Calculated properties

[HSE06 hybrid DFT] monoclinic Se5S in #5: computed band gap = 2.1 eV
[HSE06 hybrid DFT] scheelite-type ScVO4: computed band gap = 4.0 eV [experimental value: ScVO4 (I41/amd): optical gap = 3.49 eV (77 K, lowest band of the luminescence excitation spectrum)]
[HSE06 hybrid DFT] hexagonal ZnWN2 in #194: computed band gap = 1.2 eV
[r2SCAN meta-GGA] monoclinic FeCo2Ge2As4 in #14: computed band gap = 0.5 eV
[HSE06 hybrid DFT] orthorhombic Hf2TaO2N3 in #63: computed band gap = 3.0 eV
[r2SCAN meta-GGA] Sc2Zr2Tl2C3 in P-3m1: computed band gap = 0.0 eV
[HSE06 hybrid DFT] orthorhombic Rb2ZnO2 in #72: computed band gap = 3.7 eV
[HSE06 hybrid DFT] trigonal In2Ta3HSe6 in #165: computed band gap = 0.0 eV
[HSE06 hybrid DFT] tetragonal EuAg8Hg15Ga8S32 in #81: computed band gap = 0.5 eV
[HSE06 hybrid DFT] Hf8Zr7SbO32 in Cmm2: computed band gap = 3.4 eV
[r2SCAN meta-GGA] tetragonal Mn15FeV4N20 in #83: computed band gap = 0.0 eV
[r²SCANh] triclinic Ga17Sn6SbO40 in #1: computed band gap = 3.8 eV
[r2SCAN meta-GGA] trigonal SrCa2O3 in #164: computed band gap = 4.0 eV
[HSE06 hybrid DFT] triclinic Th2B2O7 in #2: computed band gap = 6.3 eV
[r2SCAN meta-GGA] orthorhombic Cs3YAs2 in #72: computed band gap = 1.0 eV
[HSE06 hybrid DFT] Ag(S8)2(AsF6) in C2/c: computed band gap = 3.6 eV
[r2SCAN meta-GGA] monoclinic Mn6Fe2NbN9 in #12: computed band gap = 0.0 eV
[r2SCAN meta-GGA] Li2Te2O5 in Pbcn: computed band gap = 3.6 eV
[r2SCAN meta-GGA] orthorhombic NaTlF2 in #63, without spin polarization: computed band gap = 4.3 eV
[r²SCAN0] triclinic BaZn7Pd8F48 in #2: computed band gap = 5.1 eV
[DD-r²SCANH with spin-orbit coupling] RbGaF3 in P4/nmm: computed band gap = 7.0 eV
[HSE06 hybrid DFT] monoclinic YMgAlGeO6 in #14: computed band gap = 5.5 eV
[HSE06 hybrid DFT] tetragonal V2O5 in #85: computed band gap = 2.7 eV [experimental value: V2O5 (Pmmn): band gap = 2.3 eV]
[r2SCAN meta-GGA] tetragonal BaAg2O4 in #88: computed band gap = 1.3 eV